Task: estimate the HSE06 hybrid DFT result for ScHBr₂ (P6₃/mmc).
Answer: calculated VBM–CBM gap 3.65 eV

Task: estimate the r2SCAN+rVV10 result for Ba(H₂Se)(SeH)₂ (Pmc2₁).
Answer: calculated VBM–CBM gap 3.43 eV

Q: What does HSE06 hybrid DFT give for Na2LiP3O9·4H2O (P-1)?
A: The calculated VBM–CBM gap is 7.19 eV.

Q: What does HSE06 hybrid DFT give for La₃FeO₆ (Cmc2₁)?
A: The calculated VBM–CBM gap is 4.32 eV.

Q: What does r2SCAN meta-GGA give for ZrTaSb (Pnma)?
A: The calculated VBM–CBM gap is 0.00 eV.

Task: estimate the HSE06 hybrid DFT result for GaSiO₃ (P2₁).
Answer: calculated VBM–CBM gap 3.12 eV

Task: estimate the HSE06 hybrid DFT result for BaCr₂O₄ (Pmmn).
Answer: calculated VBM–CBM gap 3.78 eV

Task: estimate the r2SCAN meta-GGA result for LiNdCu₂P₂ (P3̄m1) (remark: 4f levels left out).
Answer: calculated VBM–CBM gap 0.00 eV

Q: What does HSE06 hybrid DFT give for CaBePH (P3m1)?
A: The calculated VBM–CBM gap is 1.81 eV.

As measured, K2TeBr6 (P21/c) has an optical gap of 2.17 eV (optical).
Task: estimate the HSE06 hybrid DFT result for cubic K2TeBr6 (Fm-3m).
Answer: calculated VBM–CBM gap 2.37 eV

Q: What does r2SCAN0 give for anti-K2NiF4-type Sr₄Sb₂O?
A: The calculated VBM–CBM gap is 2.39 eV.

Q: What does r2SCAN meta-GGA give for Ho₃Fe₂Ge₄ (C2/m) (remark: 4f levels left out)?
A: The calculated VBM–CBM gap is 0.00 eV.